Hg6S3Se2Te in P31m was studied in M06-2X, where its theoretical band-gap energy equals 2.4 eV.
Within HSEsol, BiTl₃Te₄ in I4/mmm is found to have a theoretical band-gap energy of 0.0 eV.
GaAl3N4 in P-43m (-1.5% biaxial strain in the (111) plane) was studied in DFT-r2SCAN, where its theoretical band-gap energy equals 3.9 eV. Experiment gives Al0.75Ga0.25N (alloy, wurtzite, P63mc) a band gap of 5.25 eV (film, 300 K, deep-UV photoluminescence).
Within DFT-PBEsol, D019 Mn₃Ge (-2.4% (112̄0) biaxial strain) is found to have a theoretical band-gap energy of 0.0 eV. When unstrained Mn3Ge (phase not stated) is measured, the band gap is 0 eV (a metal, no gap).